Computed values

Within DFT-PBEsol, NbTaLi2P2Cl2 (P-6m2, hexagonal) is found to have a lattice parameter along the a axis of 3.340 Å, a unit-cell parameter c of 42.50 Å, a crystallographic density Dx of 5.104 g/cm³ and an avg. NN distance rNN of 2.464 Å.

LiHgAs3O6 (R3) was studied in MACE-MPA-0 (machine-learned potential), where its elastic constant C44 equals 4.99 GPa, its isotropic Poisson ratio (VRH) equals 0.339, its vL (polycrystal) equals 2.915 km/s, its transverse sound velocity vt of the polycrystalline aggregate equals 1.438 km/s and its Debye temperature derived from elastic moduli equals 177.9 K.

Within SevenNet-0+D3(BJ) (machine-learned potential), Zr2BiNaO6 (P4/mmm, tetragonal) (remark: without LO-TO splitting) is found to have a top zone-centre optical mode of 763 cm-1.

In experiments on BiAgBa (P63/mmc) at ambient pressure, the volume is 32.39 Å³/atom (diffraction). Within PET-OMat-S (machine-learned potential), BiAgBa (P63/mmc, hexagonal) (under an applied pressure of 0.5 GPa) is found to have an atomic volume of 34 Å3/atom.

Fe3VAg4O8 (P1, triclinic) was studied in DFT (r2SCAN), where its net magnetic moment μ equals 0.2 μB/atom.

RhCuAl4 (I422) was studied in DFT-PBE, where its electronic density of states near the Fermi level (within about 0.2 eV) equals 0.402 states/eV per atom.

Ni2CoFe (I-4m2, tetragonal) was studied in AM05, where its net magnetic moment μ equals 1.4 μB/atom.

Cu5Na3O4 (Cm, monoclinic) (under biaxial strain of -2.4% in the (001) plane, other dimensions fixed) was studied in DFT-PBEsol, where its avg. NN distance rNN equals 1.919 Å, its shortest center-to-vertex distance in the O coordination polyhedron equals 1.773 Å and its maximum first-shell bond length around oxygen equals 1.843 Å.